DFT results

1. La4ScIn3O12 (space group P-1, No. 2): PBEsol mean atomic volume 13.7 Å3/atom
2. Y2TaNbO8 (space group P1, No. 1): MACE-MPA-0 (machine-learned potential) mean atomic volume 12.4 Å3/atom
3. NiCu (space group C2/m, No. 12): MEAM (force field) mean atomic volume 11.3 Å3/atom
4. TaMo4 (space group Fmmm, No. 69): EAM (force field) mean atomic volume 16.0 Å3/atom
5. GeSc2Te2S2 (space group I-4m2): LDA mean atomic volume 22.9 Å3/atom
6. Hf2Au (space group I4/mmm, No. 139): PET-OMat-S (machine-learned potential) mean atomic volume 20.6 Å3/atom; vs experiment: volume 20.19 Å³/atom (diffraction)
7. HfZr3O8 (space group P1): PBE mean atomic volume 11.5 Å3/atom
8. SnGeSSe (space group R3m, No. 160): PBEsol mean atomic volume 22.7 Å3/atom
9. Fe3CoPdNi (space group Cm): SevenNet-l3i5 (machine-learned potential) mean atomic volume 12.3 Å3/atom
10. LiScO2 (space group P41212, No. 92): MACE-MPA-0 (machine-learned potential) mean atomic volume 13.3 Å3/atom
11. CuPt-ordered Ga2AsSb (space group R3m): PET-MAD-S 1.6 (machine-learned potential) mean atomic volume 25.8 Å3/atom
12. LiNbO3-type LiTaO3: r2SCAN mean atomic volume 10.5 Å3/atom; vs experiment: volume 10.57 Å³/atom (293 K, diffraction)
13. α-CsCl: PBEsol mean atomic volume 33.5 Å3/atom; vs experiment: volume 35.04 Å³/atom (diffraction)
14. W2MoSi6 (space group C2/m, No. 12): CHGNet 0.3.0 (machine-learned potential) mean atomic volume 13.6 Å3/atom
15. MoO3 (space group P6/mmm): PBEsol mean atomic volume 14.9 Å3/atom; vs experiment: MoO3 (Pnma): volume 12.68 Å³/atom (diffraction)
16. AlBP2 (space group P-6m2): rVV10 mean atomic volume 21.8 Å3/atom
17. CdZn3O4 (space group Pm, No. 6): r2SCAN mean atomic volume 12.8 Å3/atom
18. Y4P2S3 (space group P-43m): PBE mean atomic volume 29.5 Å3/atom
19. Ta3GeSi5 (space group C2, No. 5): PET-OMat-S (machine-learned potential) mean atomic volume 15.0 Å3/atom
20. RhNiAs (space group P4/nmm, No. 129): PET-MAD-S 1.6 (machine-learned potential) mean atomic volume 13.1 Å3/atom; vs experiment: volume 12.93 Å³/atom (diffraction)
21. In4TeSeS2 (space group Cm, No. 8): PET-OMAD-S+D3(BJ) (machine-learned potential) mean atomic volume 27.6 Å3/atom
22. Si3Ge3N8 (space group C2, No. 5): SevenNet-0 (machine-learned potential) mean atomic volume 10.6 Å3/atom
23. L10 PdPt: PBE mean atomic volume 15.4 Å3/atom
24. ω-Zr: PET-MAD-S 1.6 (machine-learned potential) mean atomic volume 23.2 Å3/atom; vs experiment: Zr (Im-3m): volume 23.72 Å³/atom (diffraction)
25. tetragonal SrTiO3 (space group I4/mcm): PBE mean atomic volume 12.3 Å3/atom; vs experiment: volume 11.84 Å³/atom (diffraction)
26. TiMoCo2Si2 (space group Pmn21, No. 31): PBE mean atomic volume 12.7 Å3/atom
27. GaAl2AsSb2 (space group Imm2): PET-MAD-S 1.6 (machine-learned potential) mean atomic volume 27.1 Å3/atom
28. MgZnSiGeO6 (space group R3, No. 146): PBE mean atomic volume 9.8 Å3/atom
29. InAlSe3 (space group Cc, No. 9): PBEsol mean atomic volume 26.7 Å3/atom
30. In4GaP3As2 (space group P1): PBE mean atomic volume 26.4 Å3/atom
31. GaSb: PBE+D3(BJ) mean atomic volume 29.2 Å3/atom
32. Ta4NbMo3C6 (space group Pm): PBEsol mean atomic volume 11.7 Å3/atom